Simulation summary

[PET-MAD-S 1.6 (machine-learned potential)] tetragonal TiCu2Ga (#123): elastic Debye temperature θD = 337.3 K
[DFT (r2SCAN)] monoclinic Ba2BiNbO6 (#12), -0.8% [001] uniaxial strain: computed bandgap = 2.39 eV; vs experimental value: Ba2BiNbO6 (double perovskite, R-3): band gap = 2.8 eV (film, 300 K, UV-vis-NIR absorption)
[PET-OMat-S (machine-learned potential)] orthorhombic Ni6SnPb (#65): compression modulus = 151 GPa
[MACE-MPA-0 (machine-learned potential)] orthorhombic La2Au3Cu (#25): cell volume per atom = 23.9 Å^3/atom
[hybrid DFT (HSE06)] HfSb2 (I4/mcm): elastic stiffness coefficient c33 = 140.7 GPa, elastic stiffness coefficient c44 = 46.33 GPa, polycrystalline Poisson's ratio ν (Hill average) = 0.274, longitudinal wave velocity of the polycrystalline aggregate = 4.137 km s⁻¹, transverse acoustic velocity vT in polycrystalline form = 2.307 km s⁻¹, elastic Debye temperature θD = 266.6 K
[rigid-ion Morse (force field)] tetragonal strontium titanium oxide (#140), +1% [100] uniaxial strain (remark: doubtful): strain-induced change in total energy = 0.943 meV per atom, uniaxial stress σ (positive in tension) = 2.481 GPa
[vdW-DF-C09] LaYH4 (P4/nmm), 2 + 2 superlattice: computed bandgap = 0.00 eV
[DFT (r2SCAN)] Ga3AlBi3As (Pm): E_form = -0.09 eV/atom
[DFT (r2SCAN)] Heusler YPd2Sn: density of states within about 0.2 eV of the Fermi energy = 0.469 states/eV per atom, ⟨vF⟩ = 5.485 10⁵ m/s
[r²SCANh+SOC] trigonal ordered Rb0.5Na0.5ZnP (#164): computed bandgap = 1.78 eV
[rSCAN] Y4HfZrP6 (Cmmm): density of states within about 0.4 eV of the Fermi energy = 0.253 states/eV per atom
[hybrid DFT (HSE06)] tetragonal SrCoSi (#129): compression modulus = 41 GPa
[PET-MAD-S 1.6+D3(BJ) (machine-learned potential)] tetragonal AgCd2AlTe4 (#121) (remark: without LO-TO splitting): ω_max(Γ) = 299 cm-1
[MACE-MPA-0 (machine-learned potential)] tetragonal Y2LuAlO (#123): polycrystalline shear modulus in the Voigt-Reuss-Hill approximation = 53.10 GPa, aggregate Young's modulus Y (VRH) = 129.9 GPa, elastic stiffness coefficient c11 = 150.4 GPa, elastic stiffness coefficient c12 = 41.58 GPa, elastic stiffness coefficient c13 = 50.15 GPa, elastic stiffness coefficient c33 = 121.0 GPa
[rVV10] trigonal TiMoS3Se (#156), +2.25% [11-20] uniaxial strain (remark: without LO-TO splitting): ω_max(Γ) = 393 cm-1
[SevenNet-l3i5 (machine-learned potential)] SrIrZn2 (R3m): cell volume per atom = 22.6 Å^3/atom
[SCAN+rVV10] rhombohedral Ba2AuAs (#166): energy difference ΔE with respect to the Fm-3m phase = 70.27 meV per atom
[DFT (PBEsol)] trigonal In2B4As3Sb3 (#156): elastic Debye temperature θD = 323.1 K
[DFT-LDA] TiRhAg2 (I4/mmm), at 4.5 GPa: density of states within about 0.2 eV of the Fermi energy = 0.405 states/eV per atom, ⟨vF⟩ = 4.189 10⁵ m/s
[hybrid DFT (HSE06)] tetragonal In4GeS3 (#139): cell volume per atom = 22.1 Å^3/atom
[PBEsol+DMFT] Ti2CoAl3 (P4/mmm): computed bandgap = 0.00 eV
[MACE-MPA-0 (machine-learned potential)] tetragonal LiIr2Ge2 (#139): E_form = -0.35 eV/atom
[CHGNet 0.3.0 (machine-learned potential)] rhombohedral Sr2PdCu (#160), (11-20)-plane biaxial strain: -3%, cell clamped out of plane (remark: without LO-TO splitting): ω_max(Γ) = 167 cm-1
[r²SCAN+SOC] cubic Fr2KYBr6 (#225): mh* (harmonic average over directions) = 1.850 m₀
[PET-MAD-S 1.6 (machine-learned potential)] orthorhombic TaNbWSi6 (#42): polycrystalline shear modulus in the Voigt-Reuss-Hill approximation = 149.6 GPa, aggregate Young's modulus Y (VRH) = 346.2 GPa, polycrystalline Poisson's ratio ν (Hill average) = 0.158, longitudinal wave velocity of the polycrystalline aggregate = 6.686 km s⁻¹, transverse acoustic velocity vT in polycrystalline form = 4.263 km s⁻¹, elastic Debye temperature θD = 578.2 K
[rev-vdW-DF2] t-selenium, +2% [0001] uniaxial strain: strain-induced change in total energy = 1.943 meV per atom, uniaxial stress σ (positive in tension) = 1.240 GPa
[DFT (r2SCAN)] Li2ScBS4 (I-4), on the lattice of Li2AlBS4: lowest Γ-point phonon frequency excluding acoustic modes (imaginary reported as negative) = 107.3 cm-1
[AM05] c-zirconium(IV) nitride: computed bandgap = 0.76 eV; vs experimental value: band gap = 1.6 eV (cubic Th3P4 type, direct; spectroscopy combined with theory, soft X-ray spectroscopy)
[DFT (r2SCAN)] PdF4 (Fdd2), +0.8% biaxial strain in the (001) plane (remark: without LO-TO splitting): ω_max(Γ) = 668 cm-1
[rVV10] rhombohedral LaAlSb2S6 (#160): cell volume per atom = 24.7 Å^3/atom
[DFT-LDA] hexagonal HfCu2 (#191): E_form = -0.18 eV/atom
[DFT-LDA] pseudocubic Si3P4 (P-43m): cell volume per atom = 17.9 Å^3/atom